{"compound": "Na3As", "space_group": "P63/mmc", "system": "on the lattice of Na3Sb", "method": "r2SCAN meta-GGA", "remark": "without LO-TO splitting", "maximum zone-center phonon frequency (no LO-TO splitting) [cm^-1]": 179}
{"compound": "LaB6", "space_group": "Pm-3m, #221", "method": "MACE-MPA-0 (machine-learned potential)", "cell volume per atom [A^3/atom]": 10.4, "experiment": "volume = 10.26 Å³/atom (diffraction)"}
{"compound": "GaAlBN3", "space_group": "Amm2, #38", "method": "rVV10", "remark": "doubtful", "direction-averaged hole mass mh (harmonic mean) [m_0]": 1.681}
{"compound": "Pd3Ni3GeSi2", "space_group": "Pm, #6", "system": "+1.5% [100] uniaxial strain", "method": "DFT-LDA", "near-Fermi-level density of states (DOS, window half-width ≈ 0.2 eV) [states/eV per atom]": 0.248}
{"compound": "ZrSe2", "system": "2D form", "method": "DFT (PBEsol)", "wavenumber of the lowest-lying optical phonon at the Brillouin zone centre (negative if imaginary) [cm^-1]": 103.0}
{"compound": "MnFe4Ni11", "space_group": "Cm, #8", "system": "under biaxial strain of +2.4% in the (010) plane, other dimensions fixed", "method": "DFT (PBE)", "computed band gap [eV]": 0.00}
{"compound": "tetragonal CsAuCl3 perovskite", "space_group": "I4/mmm, #139", "system": "+1.6% [001] uniaxial strain", "method": "MACE-MPA-0+D3(BJ) (machine-learned potential)", "strain energy Es [meV atom⁻¹]": 0.940, "applied uniaxial stress (σ > 0 for tension) [GPa]": 0.601}
{"compound": "rock-salt PbTe", "space_group": "Fm-3m, #225", "system": "ε_biax = +1.6% in the (111) plane", "method": "HSE06 hybrid DFT", "computed band gap [eV]": 0.80, "experiment": "unstrained PbTe (NaCl type, Fm-3m): band gap = 0.29 eV (at L)"}
{"compound": "Hf2ZrSi3N8", "space_group": "P1, #1", "system": "ε_biax = +1% in the (010) plane", "method": "DFT (PBEsol)", "a-axis length [Å]": 5.780, "length of lattice vector b [Å]": 5.706, "c-axis length [Å]": 5.808, "crystal density [g/cm^3]": 6.546, "mean nearest-neighbour (NN) spacing [Å]": 1.807, "minimum first-shell distance around Zr [Å]": 1.971}
{"compound": "GaSbTe3", "system": "sheet", "method": "HSE06@PBE", "ionization potential (IP) [eV]": 5.00}
{"compound": "Pt", "space_group": "Fm-3m", "method": "LAK", "cell volume per atom [A^3/atom]": 16.1, "experiment": "volume = 15.08 Å³/atom (diffraction)"}
{"compound": "Si6C5Ge", "space_group": "Cm, #8", "system": "ε_biax = -1.5% in the (010) plane", "method": "DFT (PBEsol)", "largest Si–ligand distance in the first coordination shell [Å]": 2.240, "perpendicular strain ε⊥ along the (010) normal [%]": 0.590}
{"compound": "LaIrSi3", "space_group": "I4mm, #107", "system": "ε_biax = -1.5% in the (110) plane", "method": "vdW-DF-cx", "computed band gap [eV]": 0.00, "experiment": "unstrained LaIrSi3 (I4mm): band gap = 0 eV (a metal, no gap)"}
{"compound": "ordered ScCl1.5Br1.5", "space_group": "R3, #146", "method": "PBE+D3(BJ)", "compression modulus [GPa]": 15}
{"compound": "HfSnO4", "space_group": "P-4m2, #115", "method": "PBE+rVV10L", "E_form [eV/atom]": -2.62}
{"compound": "ordered Zr0.25Ti0.75Si0.75Ge0.25", "space_group": "Pm, #6", "method": "WC", "computed band gap [eV]": 0.00}